Computed values

* Fe5ScTa4 (110) surface (#123), 4.3 Å thick: r2SCAN calculated band gap 0.0 eV
* Pd8CuGe2 (Immm), (001) surface, 5.7 Å film: HSE06 calculated band gap 0.0 eV
* BaCu2In (11-20) surface (#166), 4.5 Å thick: rev-vdW-DF2 calculated band gap 0.0 eV
* BiCuS2 (100) surface (#43), 7.6 Å thick: LDA calculated band gap 0.9 eV; vs observed: bulk BiCuS2 (Pnma): band gap = 1.65 eV (approximate value)
* PbYb (101) surface (#123), 8.3 Å thick: HSE06 calculated band gap 0.0 eV
* Au5Cu (10-10) surface (#189), 4.2 Å thick: PBEsol calculated band gap 0.0 eV
* CrRh2, (001) slab, ca. 11 Å thick, outermost chromium exchanged for vanadium: r2SCAN calculated band gap 0.0 eV
* orthorhombic copper germanate: r2SCAN+rVV10 calculated band gap 0.9 eV; vs observed: optical gap = 3.5 eV (roughly, at an unstated temperature, from the absorption edge)
* MgTe2Zn (110) surface (#122), 20.0 Å thick: r2SCAN+rVV10 calculated band gap 2.6 eV
* O6Ta2V (#162): r2SCAN calculated band gap 0.7 eV
* CoSi2TaZr (#119): HSE06 calculated band gap 0.0 eV
* Mo5V (100) surface (#65), 8.8 Å thick: LDA calculated band gap 0.0 eV